Relaxed structures from a DFT study of interstitial Au in As2Se3 (C2/m)

They can include metastable forms and reference structures, such as a clean host or a free molecule. Learned potentials proposed many of the starting structures, and made any amorphous part.

A periodic cell (As20AuSe30, charge +2, net moment 1 μB), relaxed in r2SCAN+rVV10 with forces of up to 0.18 eV/Å left:
51
Lattice="-0.8078 0 9.4708 6.8407 -9.333 0.0162 6.8407 9.333 0.0162" pbc="T T T"
Se 5.276 1.883 0.226
Se 4.978 -5.612 0.343
Se 5.069 -1.879 0.344
Se 5.074 5.661 0.339
Se 11.787 0.055 0.428
Au 7.238 -8.231 1.169
As 2.876 1.886 1.219
As 9.567 -3.676 1.304
As 2.711 -1.862 1.33
As 9.426 0.05 1.392
As 9.46 3.724 1.368
Se 7.071 -3.761 2.69
Se 6.989 -0.02 2.7
Se 7.019 3.751 2.722
Se 7.129 7.474 2.898
Se 3.451 -3.783 3.216
Se 3.494 0.007 3.247
Se 10.217 -1.862 3.252
Se 10.16 1.828 3.266
Se 3.433 3.698 3.266
Se 6.751 -7.408 3.391
As 7.956 -1.872 4.059
As 7.913 1.87 4.084
As 8.07 5.561 4.139
As 8.053 -5.473 4.194
As 1.395 -0.145 4.371
As 4.762 1.973 5.301
As 4.852 -1.939 5.408
As 4.87 5.68 5.406
As 4.765 -5.613 5.507
As 11.614 0.023 5.502
Se 2.623 -1.889 6.269
Se 9.495 -3.686 6.39
Se 9.378 -0.017 6.369
Se 2.637 1.915 6.357
Se 9.371 3.718 6.394
Se 5.827 3.799 6.717
Se 5.765 -3.761 6.849
Se 5.801 -0.008 6.772
Se 5.801 7.516 6.823
Se 5.71 -7.466 6.906
As 3.662 0.05 8.109
As 10.185 -1.86 8.199
As 10.101 1.862 8.216
As 3.48 3.806 8.15
As 3.351 -3.776 8.257
Se 1.09 -0.126 9.04
Se 7.98 -5.617 9.179
Se 7.84 -1.918 9.219
Se 7.752 1.847 9.243
Se 7.838 5.602 9.263

A periodic cell (As20AuSe30, charge +1), relaxed in r2SCAN+rVV10 with forces of up to 0.20 eV/Å left:
51
Lattice="-0.8078 0 9.4708 6.8407 -9.333 0.0162 6.8407 9.333 0.0162" pbc="T T T"
Se 5.171 -5.576 0.272
Se 5.054 -1.829 0.319
Se 5.06 1.901 0.303
Se 5.056 5.584 0.33
Se 11.939 -0.061 0.354
Au 7.58 4.567 1.02
As 2.726 -1.801 1.241
As 9.529 -3.761 1.338
As 9.592 -0.116 1.255
As 2.687 1.904 1.34
As 9.83 3.46 1.433
Se 7.06 -0.037 2.635
Se 7.097 -7.457 2.697
Se 7.075 -3.743 2.676
Se 7.153 7.438 2.926
Se 10.272 -1.886 3.232
Se 3.48 0.01 3.176
Se 6.812 3.714 3.184
Se 3.596 -3.754 3.321
Se 10.247 1.786 3.301
Se 3.418 3.765 3.285
As 8.012 -1.876 4.034
As 8 -5.597 4.088
As 1.257 0.037 4.096
As 7.943 1.738 4.111
As 8.31 5.743 4.409
As 4.836 -5.562 5.343
As 4.881 -1.868 5.312
As 11.755 -0.006 5.416
As 4.773 1.887 5.426
As 4.782 5.591 5.389
Se 2.644 -1.839 6.209
Se 9.414 -3.708 6.337
Se 9.529 0.016 6.32
Se 2.555 1.889 6.342
Se 9.481 3.712 6.374
Se 5.857 -3.721 6.678
Se 5.865 -7.479 6.759
Se 5.762 0.012 6.793
Se 5.749 3.735 6.801
Se 5.816 7.459 6.755
As 3.415 -3.756 8.111
As 10.244 -1.891 8.146
As 3.457 0.077 8.219
As 10.351 1.8 8.152
As 3.331 3.747 8.17
Se 7.824 5.987 8.768
Se 7.823 -5.589 9.21
Se 7.879 -1.898 9.171
Se 8.007 1.828 9.204
Se 1.041 0.052 9.27

A periodic cell (As20AuSe30, charge +1), relaxed in r2SCAN+rVV10 with forces of up to 0.20 eV/Å left:
51
Lattice="-0.8078 0 9.4708 6.8407 -9.333 0.0162 6.8407 9.333 0.0162" pbc="T T T"
Se 11.882 -0.067 0.242
Se 4.911 5.54 0.195
Se 5.078 -5.686 0.368
Se 5.014 -1.85 0.37
Se 4.888 1.924 0.364
As 9.446 -3.714 1.31
As 2.634 -1.955 1.295
As 9.512 0.017 1.298
As 2.594 1.861 1.346
As 9.619 3.685 1.351
Se 6.905 6.602 2.225
Au 6.554 8.999 2.327
Se 7.112 0.048 2.705
Se 7.137 -3.665 2.843
Se 7.124 3.603 2.844
Se 6.972 -7.309 3.009
Se 3.524 3.755 3.122
Se 10.311 -1.891 3.167
Se 3.321 0.009 3.232
Se 10.356 1.828 3.243
Se 3.469 -3.777 3.272
As 8.097 -1.764 4.096
As 8.034 5.521 4.096
As 8.116 1.781 4.163
As 8.326 -5.296 4.338
As 1.194 0.29 4.289
As 4.843 -5.615 5.341
As 4.857 -1.889 5.357
As 11.587 -0.022 5.412
As 4.774 1.835 5.369
As 4.85 5.55 5.371
Se 9.354 -3.74 6.156
Se 9.375 0.016 6.306
Se 2.497 1.839 6.253
Se 2.662 -1.92 6.37
Se 9.463 3.771 6.351
Se 5.925 -3.743 6.625
Se 5.788 0.025 6.715
Se 5.762 -7.502 6.757
Se 5.712 3.688 6.774
Se 5.717 7.368 6.77
As 10.182 1.978 8.11
As 3.476 -3.724 8.168
As 10.138 -1.885 8.214
As 3.343 -0.073 8.214
As 3.191 3.681 8.165
Se 8.025 5.547 9.102
Se 7.735 -5.632 9.204
Se 7.784 -1.818 9.22
Se 1.006 -0.102 9.162
Se 7.868 1.89 9.202

A periodic cell (As20AuSe30, net moment 1 μB), relaxed in r2SCAN+rVV10:
51
Lattice="-0.8078 0 9.4708 6.8407 -9.333 0.0162 6.8407 9.333 0.0162" pbc="T T T"
Se 5.09 -5.657 0.337
Se 5.099 1.861 0.269
Se 5.118 -1.802 0.421
Se 11.83 -0.055 0.461
As 2.707 1.88 1.161
As 8.954 -3.791 1.307
As 2.813 -1.819 1.327
As 9.545 -0.01 1.321
As 9.583 3.787 1.415
Au 4.59 4.725 1.777
Se 6.961 -7.542 2.652
Se 6.748 -3.826 2.7
Se 7.149 3.841 2.69
Se 7.059 7.488 2.762
Se 7.067 0.129 3.014
Se 10.347 1.919 3.23
Se 3.471 -3.718 3.262
Se 3.408 0.022 3.313
Se 10.211 -1.898 3.36
Se 3.445 3.68 3.702
As 7.284 -5.628 4.137
As 1.141 0.032 4.088
As 8.035 5.666 4.115
As 8.152 1.98 4.206
As 8.177 -1.521 4.481
As 4.525 5.489 5.147
As 4.697 1.882 5.177
As 11.518 0.044 5.299
As 4.835 -5.571 5.36
As 4.904 -1.87 5.452
Se 9.229 0.085 6.192
Se 2.667 -1.915 6.344
Se 9.341 -3.72 6.416
Se 2.605 1.842 6.372
Se 5.676 3.701 6.618
Se 9.33 3.791 6.569
Se 5.677 -7.466 6.691
Se 5.863 -3.785 6.733
Se 5.636 7.672 6.748
Se 5.796 -0.058 6.864
As 3.508 3.746 7.995
As 3.529 0.016 8.144
As 3.456 -3.701 8.181
As 10.404 -1.905 8.197
As 10.166 2.04 8.245
Se 7.772 -5.645 9.108
Se 1.046 0.067 9.247
Se 8.024 5.692 9.208
Se 7.758 -1.947 9.284
Se 7.844 1.873 9.298
Se 4.884 5.683 9.303

A periodic cell (As20AuSe30, net moment 1 μB), relaxed in r2SCAN+rVV10 with forces of up to 0.13 eV/Å left:
51
Lattice="-0.8078 0 9.4708 6.8407 -9.333 0.0162 6.8407 9.333 0.0162" pbc="T T T"
Se 5.063 1.82 0.218
Se 5.039 -1.85 0.301
Se 5.091 5.564 0.294
Se 5.099 -5.595 0.358
Se 11.887 -0.05 0.449
As 9.573 3.744 1.185
As 9.604 -3.747 1.279
As 2.738 -1.892 1.269
As 2.778 1.862 1.261
As 9.49 -0.016 1.413
Se 6.982 3.857 2.311
Se 6.954 -0.334 2.545
Se 7.016 7.588 2.541
Se 7.09 -3.969 2.578
Se 7.133 -7.519 2.661
Se 3.344 -3.749 3.121
Se 10.297 1.947 3.143
Se 10.228 -1.87 3.223
Se 3.482 -0.077 3.201
Se 3.521 3.681 3.217
As 7.857 5.597 3.795
As 7.906 -2.053 3.93
As 8.07 -5.692 4.025
As 1.203 -0.049 3.995
As 8.306 2.775 4.162
Au 7.257 0.725 4.883
As 4.682 1.893 5.288
As 4.806 -1.952 5.362
As 11.792 -0.014 5.42
As 4.842 5.629 5.376
As 4.988 -5.657 5.484
Se 9.468 -3.701 6.304
Se 2.586 -1.979 6.251
Se 9.555 -0.005 6.349
Se 2.489 1.861 6.31
Se 9.611 3.67 6.447
Se 5.911 -3.754 6.745
Se 5.724 -0.099 6.735
Se 5.783 3.708 6.652
Se 5.893 7.459 6.728
Se 5.96 -7.535 6.769
As 3.232 -0.006 8.086
As 3.406 3.746 8.113
As 3.483 -3.724 8.192
As 10.256 -1.855 8.227
As 10.288 1.795 8.261
Se 1.01 0.016 9.132
Se 7.935 1.823 9.092
Se 7.965 5.607 9.06
Se 7.928 -5.622 9.179
Se 7.939 -1.907 9.168

A periodic cell (As20AuSe30, charge +1), relaxed in r2SCAN+rVV10:
51
Lattice="-0.8078 0 9.4708 6.8407 -9.333 0.0162 6.8407 9.333 0.0162" pbc="T T T"
Se 5.132 -5.619 0.213
Se 5.132 -1.846 0.217
Se 11.812 -0.016 0.366
Se 4.972 1.885 0.356
Se 4.97 5.601 0.387
As 2.832 -1.868 1.242
As 9.384 -3.734 1.279
As 9.49 0.016 1.324
As 2.649 1.853 1.31
As 9.672 3.739 1.254
Se 6.94 -3.733 2.569
Se 6.963 -7.533 2.704
Se 6.967 0.066 2.706
Se 7.251 3.777 2.718
Se 7.248 7.425 2.717
Se 3.682 -3.732 3.202
Se 10.092 -1.851 3.199
Se 3.249 3.713 3.185
Au 5.299 5.597 3.191
Se 3.45 0.073 3.251
Se 10.292 1.792 3.271
As 7.809 -5.599 3.995
As 7.814 -1.871 3.996
As 1.206 0.014 4.096
As 8.048 1.851 4.114
As 8.356 5.599 4.159
As 4.822 -5.619 5.345
As 4.825 -1.843 5.348
As 11.641 -0.028 5.423
As 4.811 1.897 5.415
As 4.913 5.6 5.698
Se 9.424 -3.734 6.316
Se 2.599 -1.847 6.264
Se 9.411 -0.029 6.317
Se 2.576 1.896 6.302
Se 9.438 3.718 6.279
Se 5.79 -7.508 6.729
Se 5.814 -3.733 6.692
Se 5.796 0.041 6.735
Se 5.842 3.686 6.913
Se 5.837 7.517 6.908
As 3.439 -3.732 8.09
As 10.129 -1.858 8.209
As 3.377 0.039 8.152
As 10.217 1.827 8.166
As 3.291 3.722 8.196
Se 7.803 -5.611 9.148
Se 7.802 -1.859 9.149
Se 1.048 -0.068 9.161
Se 7.888 1.933 9.178
Se 7.947 5.599 9.215

A periodic cell (As40AuSe60, charge +2, net moment 1 μB), relaxed in r2SCAN+rVV10:
101
Lattice="-13.6814 0 -0.0324 -6.0329 9.333 -9.487 -6.0329 -9.333 -9.487" pbc="T T T"
Se -13.891 -0.003 -18.635
As -16.222 -0.007 -17.632
Se -11.96 1.813 -16.271
Se -11.874 -1.886 -16.216
Se -18.67 -0.002 -16.233
Se -15.455 -1.892 -15.792
Se -22.354 0.01 -15.846
Se -15.428 1.803 -15.745
As -17.691 -1.893 -14.869
As -10.896 -0.01 -14.861
As -11.042 3.709 -14.92
As -10.859 -3.746 -14.829
As -17.655 1.812 -14.825
As -20.981 -1.881 -13.65
As -14.089 -3.753 -13.555
As -14.079 -0.019 -13.552
As -20.968 1.86 -13.598
As -14.055 3.709 -13.547
Se -9.516 -5.621 -12.658
Se -16.334 -3.753 -12.66
Se -16.306 3.732 -12.655
Se -9.515 -1.869 -12.648
Se -16.327 -0.024 -12.625
Se -9.509 1.874 -12.62
Se -9.462 5.59 -12.64
Se -19.957 -3.745 -12.296
Se -19.957 -0.014 -12.278
Se -13.115 -5.62 -12.16
Se -13.113 -1.891 -12.156
Se -13.099 1.829 -12.15
Se -13.081 5.578 -12.16
Se -19.881 3.646 -12.146
As -8.726 -7.503 -10.798
As -15.588 -5.655 -10.818
As -8.687 -3.741 -10.819
As -15.588 -1.851 -10.816
As -8.718 0.008 -10.801
As -15.562 1.873 -10.768
As -15.558 5.584 -10.772
As -8.738 3.712 -10.737
As -8.739 7.456 -10.73
Se -17.955 -5.618 -9.892
Se -17.951 -1.884 -9.887
Se -17.931 1.883 -9.854
Se -11.045 -7.454 -9.767
Se -11.014 -3.744 -9.754
Se -11.038 -0.039 -9.771
Se -11.061 3.709 -9.783
Se -17.916 5.579 -9.829
Se -11.065 7.46 -9.779
Se -7.795 -5.616 -9.205
Se -7.79 -1.866 -9.221
Se -7.853 1.855 -9.151
Se -14.761 -7.474 -9.128
Se -14.741 -3.751 -9.127
Se -14.758 -0.017 -9.141
Se -14.711 3.725 -9.139
Se -7.856 5.591 -9.123
Se -14.714 7.454 -9.137
As -17.188 -3.752 -8.314
As -17.121 -7.504 -8.225
As -10.099 -5.603 -8.197
As -10.097 -1.866 -8.188
As -17.108 0.015 -8.233
As -10.184 1.857 -8.15
As -17.07 3.727 -8.194
As -17.076 7.446 -8.197
As -10.193 5.59 -8.146
Se -12.546 -5.578 -6.75
Se -5.917 -3.736 -6.838
Se -12.655 5.593 -6.77
Se -12.533 -1.859 -6.735
Se -5.91 0.008 -6.741
Se -12.634 1.863 -6.745
Se -5.833 3.719 -6.718
Se -16.448 -5.701 -6.372
Au -14.503 -3.761 -6.394
Se -16.386 -1.821 -6.379
Se -16.296 1.831 -6.356
Se -9.266 -3.749 -6.302
Se -9.371 0.032 -6.267
Se -9.42 3.729 -6.306
Se -16.286 5.59 -6.34
As -4.966 -1.889 -5.415
As -4.84 1.851 -5.359
As -11.658 3.742 -5.383
As -11.443 -3.728 -5.338
As -11.598 0.046 -5.342
As -14.95 3.714 -4.165
As -8.023 -1.88 -4.068
As -14.931 -0.018 -4.105
As -8.045 1.843 -4.073
As -14.806 -3.743 -3.859
Se -10.273 -1.874 -3.171
Se -3.472 -0.022 -3.141
Se -10.291 1.871 -3.144
Se -13.927 1.858 -2.782
Se -7.064 -0.01 -2.672
Se -13.85 -1.809 -2.644
As -9.532 -0.035 -1.275
Se -11.904 -0.059 -0.378

A periodic cell (As40AuSe60, charge +3), relaxed in r2SCAN+rVV10:
101
Lattice="-13.6814 0 -0.0324 -6.0329 9.333 -9.487 -6.0329 -9.333 -9.487" pbc="T T T"
Se -13.91 0.069 -18.552
As -16.236 0.061 -17.612
Se -11.829 -1.801 -16.194
Se -18.743 0.046 -16.238
Se -11.892 1.887 -16.143
Se -15.499 -1.832 -15.771
Se -15.479 1.871 -15.769
Se -22.269 0.008 -15.615
As -10.817 -3.699 -14.855
As -17.754 -1.844 -14.876
As -17.737 1.898 -14.852
As -10.923 0.034 -14.76
As -10.884 3.757 -14.838
As -21.238 1.53 -13.878
As -14.15 -3.707 -13.628
As -20.983 -1.927 -13.572
As -14.149 0.004 -13.628
As -14.101 3.701 -13.625
Se -16.38 -3.704 -12.665
Se -16.312 3.734 -12.672
Se -9.352 5.583 -12.727
Se -9.566 -5.52 -12.606
Se -9.55 -1.872 -12.579
Se -16.376 0.021 -12.647
Se -9.593 1.858 -12.611
Se -20.01 -0.036 -12.369
Se -19.855 3.588 -12.345
Se -13.155 -5.562 -12.224
Se -13.156 -1.849 -12.214
Se -13.12 1.846 -12.241
Se -13.094 5.59 -12.181
Se -19.96 -3.676 -12.135
Au -19.367 5.952 -11.67
As -15.546 -5.542 -10.863
As -15.541 1.837 -10.851
As -15.356 5.562 -10.853
As -8.786 -7.353 -10.762
As -15.518 -1.841 -10.847
As -8.665 3.695 -10.807
As -8.75 -3.676 -10.718
As -8.724 -0.022 -10.747
As -8.591 7.543 -10.645
Se -10.92 7.494 -9.872
Se -11.08 -7.41 -9.785
Se -17.926 -5.6 -9.84
Se -17.916 -1.792 -9.808
Se -11.046 0.02 -9.759
Se -17.886 1.905 -9.839
Se -10.986 3.747 -9.821
Se -11.084 -3.69 -9.738
Se -17.835 5.575 -9.655
Se -14.722 -7.431 -9.208
Se -14.71 -3.715 -9.201
Se -14.669 -0.009 -9.19
Se -7.815 1.878 -9.155
Se -14.617 3.73 -9.216
Se -14.647 7.479 -9.228
Se -7.867 -5.588 -9.127
Se -7.84 -1.842 -9.125
Se -7.823 5.632 -9.085
As -17.066 -3.645 -8.259
As -16.994 -7.27 -8.244
As -16.995 -0.067 -8.192
As -10.14 1.882 -8.172
As -16.971 3.631 -8.235
As -10.174 5.603 -8.165
As -16.945 7.41 -8.214
As -10.209 -5.543 -8.145
As -10.189 -1.834 -8.125
Se -12.651 -5.566 -6.765
Se -12.615 1.875 -6.758
Se -12.671 5.623 -6.781
Se -5.824 -3.719 -6.713
Se -12.609 -1.833 -6.729
Se -5.72 3.701 -6.699
Se -5.759 0.023 -6.643
Se -16.297 -5.673 -6.455
Se -16.226 -1.899 -6.397
Se -16.251 5.697 -6.417
Se -9.38 -3.726 -6.303
Se -9.338 0.034 -6.311
Se -9.402 3.788 -6.31
Se -16.139 1.875 -6.17
As -11.626 -3.711 -5.383
As -11.577 0.039 -5.356
As -11.661 3.764 -5.399
As -4.755 -1.875 -5.332
As -4.776 1.854 -5.237
As -15.112 0.379 -4.318
As -14.816 -3.975 -4.169
As -7.983 -1.839 -4.161
As -8.08 1.897 -4.151
As -14.968 3.954 -4.108
Se -10.206 -1.869 -3.261
Se -3.513 0.059 -3.193
Se -10.322 1.891 -3.221
Se -13.978 2.099 -2.92
Se -7.099 0.055 -2.72
Se -13.287 -0.97 -2.415
As -9.566 -0.002 -1.446
Se -12.05 -0.108 -0.512

A periodic cell (As40AuSe60, charge +1), relaxed in r2SCAN+rVV10:
101
Lattice="-13.6814 0 -0.0324 -6.0329 9.333 -9.487 -6.0329 -9.333 -9.487" pbc="T T T"
Se -13.829 -0.001 -18.68
As -16.177 -0.04 -17.76
Se -18.699 -0.075 -16.56
Se -11.837 -1.868 -16.229
Se -11.823 1.876 -16.224
Se -22.267 -0.026 -15.852
Se -15.449 -1.874 -15.838
Se -15.45 1.842 -15.804
As -17.764 1.827 -15.261
As -17.719 -1.868 -15.021
As -10.828 -3.739 -14.875
As -10.807 -0.014 -14.87
As -10.869 3.735 -14.83
As -21.103 2.235 -13.932
As -14.075 -3.752 -13.628
As -13.984 -0.011 -13.562
As -14.089 3.704 -13.589
As -20.857 -1.945 -13.497
Au -18.8 1.036 -13.208
Se -9.502 -5.633 -12.681
Se -16.291 -3.712 -12.664
Se -9.47 -1.92 -12.69
Se -9.464 1.861 -12.683
Se -16.329 3.672 -12.661
Se -16.227 -0.071 -12.608
Se -9.528 5.65 -12.65
Se -19.973 3.881 -12.426
Se -13.079 -5.625 -12.275
Se -19.925 -3.883 -12.257
Se -13.015 -1.895 -12.222
Se -13.036 1.869 -12.208
Se -13.107 5.583 -12.245
Se -19.905 -0.514 -11.73
As -8.705 -7.495 -10.824
As -15.546 -5.609 -10.849
As -8.75 -3.765 -10.81
As -15.437 -1.888 -10.783
As -8.715 -0.009 -10.773
As -15.526 1.837 -10.792
As -8.708 3.74 -10.832
As -15.588 5.544 -10.846
As -8.682 7.467 -10.812
Se -11.034 -7.495 -9.864
Se -17.866 -5.603 -9.852
Se -17.873 1.84 -9.866
Se -17.918 5.588 -9.859
Se -11.065 -3.764 -9.843
Se -17.805 -1.965 -9.814
Se -11.112 0 -9.766
Se -11.031 3.721 -9.849
Se -11.02 7.457 -9.843
Se -14.676 -7.516 -9.23
Se -7.852 -5.603 -9.162
Se -14.623 -3.796 -9.157
Se -7.84 1.842 -9.202
Se -14.696 3.75 -9.184
Se -7.814 5.587 -9.178
Se -14.7 7.448 -9.212
Se -7.906 -1.883 -9.133
Se -14.653 0.003 -9.123
As -16.968 -3.717 -8.258
As -17.023 -7.525 -8.241
As -10.16 -5.587 -8.24
As -10.228 -1.854 -8.166
As -17.001 0.013 -8.187
As -10.204 1.848 -8.212
As -17.04 3.744 -8.212
As -10.129 5.58 -8.191
As -17.03 7.448 -8.214
Se -12.713 -5.566 -6.843
Se -5.828 -0.024 -6.796
Se -5.82 3.727 -6.773
Se -12.643 5.571 -6.816
Se -5.781 -3.769 -6.748
Se -12.671 -1.874 -6.677
Se -12.634 1.884 -6.744
Se -16.275 1.856 -6.371
Se -16.249 5.589 -6.375
Se -9.41 -3.755 -6.33
Se -16.26 -1.84 -6.339
Se -9.411 -0.022 -6.345
Se -9.366 3.737 -6.318
Se -16.218 -5.556 -6.238
As -4.821 -1.864 -5.4
As -11.626 0.011 -5.362
As -4.843 1.855 -5.423
As -11.604 3.739 -5.398
As -11.607 -3.721 -5.343
As -14.954 -3.561 -4.185
As -14.905 3.677 -4.165
As -8.082 -1.899 -4.146
As -14.882 0.029 -4.149
As -8.062 1.85 -4.146
Se -10.334 -1.894 -3.251
Se -3.443 0.007 -3.169
Se -10.295 1.877 -3.218
Se -13.882 -1.799 -2.773
Se -7.088 -0.036 -2.758
Se -13.879 1.861 -2.783
As -9.495 -0.026 -1.332
Se -11.87 0.028 -0.333

A periodic cell (As40AuSe60, charge -1), relaxed in r2SCAN+rVV10:
101
Lattice="-13.6814 0 -0.0324 -6.0329 9.333 -9.487 -6.0329 -9.333 -9.487" pbc="T T T"
Se -13.893 0.034 -18.628
As -16.221 0.007 -17.647
Se -18.68 -0.001 -16.257
Se -11.804 -1.856 -16.151
Se -11.836 1.857 -16.234
Se -15.465 -1.874 -15.806
Se -22.244 0.028 -15.755
Se -15.411 1.87 -15.708
As -17.717 -1.864 -14.874
As -17.675 1.884 -14.85
As -10.86 3.725 -14.948
As -10.757 -3.773 -14.762
As -10.796 0.006 -14.799
As -21.016 -1.828 -13.734
As -21.04 1.927 -13.729
As -14.24 3.701 -13.692
As -14.057 -3.737 -13.624
As -14.107 0.017 -13.641
Se -16.46 3.725 -12.751
Se -9.53 -5.63 -12.743
Se -16.308 -3.727 -12.69
Se -9.529 -1.859 -12.694
Se -16.353 -0.035 -12.686
Se -9.544 1.932 -12.682
Se -19.978 0.064 -12.372
Se -19.97 -3.745 -12.345
Se -13.073 -1.86 -12.27
Se -13.155 1.876 -12.281
Se -20.024 3.848 -12.289
Se -13.094 -5.599 -12.24
Se -13.337 5.585 -12.18
Se -10.029 5.574 -12.202
As -15.553 -5.608 -10.851
As -15.55 -1.821 -10.91
As -8.765 3.779 -10.853
As -15.622 5.606 -10.883
As -8.722 -7.517 -10.773
As -8.625 -3.695 -10.812
As -8.626 0.003 -10.778
As -15.618 1.894 -10.8
As -8.82 7.373 -10.738
Se -17.881 -5.634 -9.869
Se -17.855 -1.858 -9.901
Se -17.952 1.944 -9.853
Se -11.044 -7.435 -9.8
Se -11.005 -0.031 -9.763
Se -11.002 -3.705 -9.746
Se -11.075 3.653 -9.741
Se -18.048 5.606 -9.689
Se -11.091 7.541 -9.71
Se -14.649 -3.809 -9.3
Se -7.693 -1.874 -9.321
Se -14.665 0.079 -9.269
Se -14.739 7.437 -9.263
Se -14.697 -7.499 -9.21
Se -7.801 -5.568 -9.206
Se -7.788 1.787 -9.157
Se -14.736 3.764 -9.247
Se -7.885 5.59 -9.108
As -16.92 -3.642 -8.272
As -17.019 -7.417 -8.237
As -10.12 -5.562 -8.192
As -16.975 -0.048 -8.157
As -10.123 1.838 -8.209
As -17.115 3.729 -8.231
As -17.116 7.427 -8.198
As -10.119 -1.875 -8.126
As -10.19 5.553 -8.1
Se -5.862 -3.788 -6.886
Se -12.403 -1.853 -6.829
Se -15.71 -1.842 -6.809
Se -12.591 -5.597 -6.749
Se -5.715 -0.117 -6.72
Se -12.585 1.856 -6.728
Se -12.668 5.592 -6.74
Se -5.762 3.667 -6.638
Se -16.249 -5.588 -6.399
Se -9.275 -3.74 -6.324
Se -9.28 0.007 -6.26
Se -16.195 1.8 -6.328
Se -9.386 3.767 -6.323
Se -16.212 5.591 -6.317
As -11.633 3.715 -5.37
As -11.552 -3.743 -5.349
As -11.499 0.031 -5.316
As -4.699 1.804 -5.281
As -5.421 -2.043 -5.235
Au -16.693 -2.801 -4.778
As -14.284 -3.559 -4.287
As -8.154 -1.858 -4.174
As -8.065 1.848 -4.161
As -14.944 3.726 -4.211
As -14.881 0.006 -4.063
Se -10.329 1.863 -3.303
Se -10.432 -1.861 -3.201
Se -3.458 -0.013 -3.124
Se -7.117 -0.004 -2.774
Se -13.905 1.874 -2.777
Se -13.844 -1.813 -2.637
As -9.588 -0.039 -1.33
Se -11.907 -0.032 -0.317

A periodic cell (As40AuSe60, net moment 1 μB), relaxed in r2SCAN+rVV10:
101
Lattice="-13.6814 0 -0.0324 -6.0329 9.333 -9.487 -6.0329 -9.333 -9.487" pbc="T T T"
Se -13.859 0.009 -18.639
As -16.228 -0.065 -17.711
Se -18.735 -0.304 -16.578
Se -11.829 -1.845 -16.208
Se -11.831 1.889 -16.205
Se -15.469 -1.9 -15.814
Se -22.261 -0.008 -15.825
Se -15.545 1.852 -15.733
As -17.914 1.831 -15.412
As -17.767 -1.933 -15.011
As -10.809 0.011 -14.85
As -10.819 -3.721 -14.846
As -10.885 3.758 -14.823
As -21.088 2.258 -13.921
As -14.062 -3.738 -13.596
As -14.074 0.023 -13.597
As -14.164 3.718 -13.62
As -20.838 -1.939 -13.458
Au -18.806 1.045 -13.292
Se -9.504 -5.608 -12.652
Se -9.457 -1.907 -12.657
Se -9.452 1.875 -12.659
Se -16.38 3.711 -12.656
Se -16.282 -3.727 -12.636
Se -16.295 -0.046 -12.615
Se -9.534 5.669 -12.624
Se -19.983 3.91 -12.404
Se -13.109 1.888 -12.252
Se -13.046 -5.596 -12.227
Se -19.914 -3.875 -12.213
Se -13.057 -1.873 -12.228
Se -13.137 5.591 -12.24
Se -19.89 -0.469 -11.726
As -15.602 5.565 -10.862
As -15.53 -5.595 -10.819
As -8.761 -3.76 -10.769
As -15.469 -1.868 -10.792
As -8.703 0.001 -10.78
As -15.571 1.869 -10.806
As -8.709 3.758 -10.83
As -8.692 7.489 -10.788
As -8.736 -7.482 -10.739
Se -11.029 3.731 -9.858
Se -11.062 -7.484 -9.807
Se -17.849 -5.589 -9.837
Se -11.062 -3.744 -9.822
Se -17.835 -1.938 -9.794
Se -11.108 0.024 -9.783
Se -17.905 1.871 -9.845
Se -17.93 5.609 -9.839
Se -11.016 7.457 -9.834
Se -14.642 -3.72 -9.158
Se -7.843 1.863 -9.19
Se -14.708 3.751 -9.197
Se -7.821 5.599 -9.15
Se -14.698 7.423 -9.208
Se -14.653 -7.477 -9.147
Se -7.89 -5.588 -9.095
Se -7.908 -1.858 -9.1
Se -14.679 0.034 -9.141
As -16.986 -7.505 -8.204
As -10.205 -5.541 -8.155
As -16.979 -3.688 -8.247
As -10.221 -1.805 -8.156
As -17.008 0.037 -8.183
As -10.197 1.86 -8.233
As -17.036 3.763 -8.208
As -10.121 5.561 -8.171
As -17.018 7.452 -8.209
Se -12.775 -5.278 -6.835
Se -5.829 0.01 -6.764
Se -12.652 1.897 -6.752
Se -12.651 5.482 -6.802
Se -5.801 -3.74 -6.736
Se -12.696 -1.761 -6.688
Se -5.814 3.75 -6.742
Se -16.278 1.879 -6.355
Se -16.247 5.606 -6.356
Se -9.454 -3.698 -6.306
Se -16.275 -1.81 -6.321
Se -9.428 0.011 -6.34
Se -9.377 3.73 -6.316
Se -16.239 -5.517 -6.227
As -11.704 -3.636 -5.362
As -4.831 -1.84 -5.376
As -11.66 0.069 -5.372
As -4.834 1.882 -5.387
As -11.621 3.711 -5.388
As -14.962 -3.541 -4.172
As -8.058 -1.859 -4.097
As -14.891 0.06 -4.11
As -8.011 1.875 -4.082
As -14.901 3.686 -4.112
Se -10.298 -1.829 -3.178
Se -10.247 1.893 -3.161
Se -3.452 0.022 -3.135
Se -13.885 -1.78 -2.761
Se -7.042 -0.01 -2.707
Se -13.88 1.875 -2.733
As -9.467 -0.014 -1.303
Se -11.833 0.048 -0.317

A periodic cell (As20AuSe30, charge +3), relaxed in r2SCAN+rVV10:
51
Lattice="-0.8078 0 9.4708 6.8407 -9.333 0.0162 6.8407 9.333 0.0162" pbc="T T T"
Au 6.841 -3.733 0.024
Se 5.005 -5.561 0.218
Se 5.007 -1.914 0.218
Se 11.895 0.089 0.304
Se 5.055 1.781 0.294
Se 5.128 5.601 0.358
As 2.613 -1.914 1.244
As 2.719 1.781 1.343
As 9.458 3.78 1.261
As 9.564 0.086 1.362
As 9.727 -3.736 1.493
Se 7.027 3.71 2.579
Se 7.033 7.489 2.57
Se 7.101 -7.423 2.652
Se 7.106 -0.048 2.654
Se 7.11 -3.734 2.889
Se 3.343 -3.73 3.089
Se 3.364 0.001 3.134
Se 10.207 1.867 3.157
Se 10.333 -1.849 3.324
Se 3.49 3.707 3.302
As 1.094 -0.003 3.973
As 7.936 1.868 3.993
As 7.948 5.598 3.987
As 8.079 -5.65 4.143
As 8.081 -1.82 4.147
As 4.81 -5.641 5.33
As 4.812 -1.824 5.334
As 4.879 5.603 5.449
As 11.772 0.005 5.478
As 4.934 1.862 5.465
Se 2.559 -1.848 6.172
Se 9.398 3.72 6.181
Se 9.506 0.009 6.339
Se 2.669 1.853 6.327
Se 9.507 -3.737 6.389
Se 5.774 -3.732 6.605
Se 5.786 -7.42 6.808
Se 5.79 -0.045 6.811
Se 5.831 3.711 6.871
Se 5.835 7.489 6.863
As 3.173 -3.731 7.956
As 3.336 0.079 8.101
As 10.174 1.787 8.114
As 10.283 -1.906 8.209
As 3.447 3.773 8.194
Se 7.77 5.598 9.097
Se 1 0.088 9.152
Se 7.842 1.774 9.174
Se 7.882 -5.542 9.268
Se 7.884 -1.918 9.27
